First-principles data

Formula & Space group & Case & Method & Result & experiment \\
\hline
VZrP & I4/mmm, #139 & - & DFT-r2SCAN & heat of formation -1.21 eV/atom & - \\
Bi$_{2}$Pd & Fm$\bar{3}$m, #225 & - & DFT-r2SCAN & average volume per atom 26.3 Å3/atom & Bi2Pd (I4/mmm): volume = 24.46 Å³/atom (diffraction) \\
KHBr$_{4}$ & Cm, #8 & - & DFT-r2SCAN & heat of formation -0.75 eV/atom & - \\
Be$_{2}$CuNi$_{2}$ & I4mm, #107 & - & DFT-r2SCAN & magnetic moment per atom 0.00 Bohr magnetons per atom & - \\
half-Heusler NiScSb & F$\bar{4}$3m, #216 & - & DFT-r2SCAN & crystal density 6.67 g/cc; E$_{compound}$ − E$_{competing}$ phases -239 meV atom⁻¹; energy of cohesion 4.73 eV/atom & - \\
Ga$_{2}$BaAsH$_{2}$ & Cm, #8 & - & DFT-r2SCAN & average volume per atom 20.7 Å3/atom & - \\
ZnNi$_{2}$LiB$_{2}$ & Amm2, #38 & - & DFT-r2SCAN & magnetic moment per atom 0.00 Bohr magnetons per atom & - \\
PdNaCsP$_{2}$ & Cmcm, #63 & - & r²SCAN+rVV10 & heat of formation -0.62 eV/atom & - \\
Li2SrSiO4 & P3121 & - & DFT-r2SCAN & calculated electronic band gap 5.38 eV & - \\
NaRbSiO$_{3}$ & Pc, #7 & - & DFT-PBEsol & maximum longitudinal piezoelectric stress coefficient 0.46 C/m²; maximum longitudinal piezoelectric coefficient d$_{33}$ 16.7 pC/N; piezoelectric voltage coefficient g$_{33}$ along the direction of its maximum 214.1 mV m/N; largest shear component of the piezoelectric tensor d$_{ij}$ 41.8 pC/N; hydrostatic piezoelectric strain constant 0.3 pC/N; max. k_t² 3.2 % & - \\
calcium selenite (CaSeO$_{3}$) & P2$_{1}$/m, #11 & - & r²SCAN+rVV10 & magnetic moment per atom 0.00 Bohr magnetons per atom & - \\
β-Cu$_{2}$BaS$_{2}$ & - & - & r²SCAN+rVV10 & m*$_{DOS}$,e 0.45 m₀; electron effective mass in the lightest direction 0.21 m₀; m*$_{e}$ along the heaviest axis 2.59 m₀; CB to CB+1 separation ΔE at the CBM k-point 1.33 eV; density of states effective mass of holes m$_{dh}$ 3.63 m₀; effective hole mass m$_{h}$* along the direction of smallest mass 1.08 m₀ & - \\
Cs2TeSeS & Cm & - & r²SCAN+rVV10 & magnetic moment per atom 0.00 Bohr magnetons per atom & - \\
Sr$_{2}$LiNF$_{2}$ & Immm, #71 & - & DFT-r2SCAN & heat of formation -2.39 eV/atom & - \\
rock-salt CsH & Fm-3m & - & DFT-HSE06 & average volume per atom 32.6 Å3/atom & volume = 32.40 Å³/atom (diffraction) \\
CsRuBr3 & P6_3/mmc, no. 194 & - & the Bethe-Salpeter equation (on r²SCAN's bands) & Bethe-Salpeter binding energy E$_{b}$ of the first singlet exciton 1.319 eV; E(S$_{1}$) − E(T$_{1}$) 411.2 meV & - \\
Be$_{2}$CuBS$_{4}$ & P$\bar{4}$2$_{1}$m, #113 & temperature: 300 & DFT-r2SCAN & r2SCAN Boltzmann-transport lattice thermal conductivity κ$_{l}$ along the best-conducting direction at 300 K 14.75 W/(m·K); direction-averaged phonon thermal conductivity of the isotopically pure crystal at 300 K from the Boltzmann transport equation with r2SCAN 14.71 W/(m·K); four-phonon contribution to the total scattering rate of heat-carrying phonons at 300 K (BTE, r2SCAN) 5 %; MFP below which phonons contribute 50% of κ$_{lat}$ at 300 K (r²SCAN, BTE) 243.9 nm & - \\
TaLiN$_{2}$ & R$\bar{3}$m, #166 & - & DFT-HSE06 & calculated smallest valence-to-conduction band separation at the same k-point 2.97 eV & - \\
Rh$_{2}$BaGeAs & I4mm, #107 & - & DFT-r2SCAN & magnetic moment per atom 0.00 Bohr magnetons per atom & - \\
CuCsBr$_{4}$ & P2$_{1}$/c, #14 & - & r²SCAN+rVV10 & magnetic moment per atom 0.00 Bohr magnetons per atom & - \\
LiGe$_{2}$As$_{3}$ & Cc, #9 & - & DFT-HSE06 & calculated smallest valence-to-conduction band separation at the same k-point 0.97 eV; crystal density 4.56 g/cc & - \\
ScCa$_{2}$SbO$_{6}$ & Fm$\bar{3}$m, #225 & - & r²SCAN+rVV10 & calculated electronic band gap 4.77 eV & - \\
barium azide (Ba(N$_{3}$)$_{2}$) & C2/m, #12 & - & DFT-HSE06 & calculated smallest valence-to-conduction band separation at the same k-point 4.63 eV; crystal density 3.35 g/cc & Ba(N3)2 (P21/m): density = 3.22 g/cm³ \\
Au$_{3}$AcBa$_{2}$Si$_{3}$ & P$\bar{6}$m2, #187 & - & DFT-r2SCAN & crystal density 8.17 g/cc; E$_{compound}$ − E$_{competing}$ phases 26 meV atom⁻¹; energy of cohesion 4.29 eV/atom; density of states at the Fermi level 0.50 per eV per atom & - \\
SrCaPb & Pnma & - & PBEsol, quasi-harmonic to first order & PBEsol coefficient of linear thermal expansion (CLTE) at 300 K, averaged over the three axes 17.4 ×10⁻⁶ K⁻¹; linear thermal expansivity α averaged from 300 K to 1000 K using the PBEsol functional 17.7 ×10⁻⁶ K⁻¹; GGA-PBEsol mean Grüneisen coefficient at 300 K 1.28; isochoric thermal pressure coefficient at 300 K calculated with the PBEsol functional 1.50 MPa/K & - \\
Rh$_{5}$RuSc$_{2}$C & I4mm, #107 & - & r²SCAN+rVV10 & heat of formation -0.61 eV/atom & - \\
In$_{3}$I$_{2}$Cl & C2/m, #12 & - & r²SCAN+rVV10, averaged at 300 K & direction-averaged hole mass 0.32 m₀ & - \\
CsCu5S3 & Pmma & - & DFT-HSE06 & calculated smallest valence-to-conduction band separation at the same k-point 1.23 eV & band gap = 1.41 eV (UV-vis diffuse reflectance) \\
ZrGeTe & P4/nmm & - & r²SCAN+D4, from the optical spectrum & intraband plasma frequency 3.30 eV & - \\
scandium chromate (Sc$_{2}$Cr$_{3}$O$_{12}$) & Ia$\bar{3}$d, #230 & - & DFT-r2SCAN & magnetic moment per atom 0.00 Bohr magnetons per atom & - \\
barium magnesium carbonate (BaMg(CO$_{3}$)$_{2}$) & R$\bar{3}$, #148 & - & DFT-r2SCAN & crystal density 3.84 g/cc; E$_{compound}$ − E$_{competing}$ phases 2 meV atom⁻¹; energy of cohesion 5.93 eV/atom & BaMg(CO3)2 (norsethite): density = 3.838 g/cm³ (298 K, X-ray cell volume) \\
rock-salt ScS & Fm-3m & - & DFT-PBEsol & ρ(300 K) for 8 nm × 8 nm wire 31.9 μΩ cm & - \\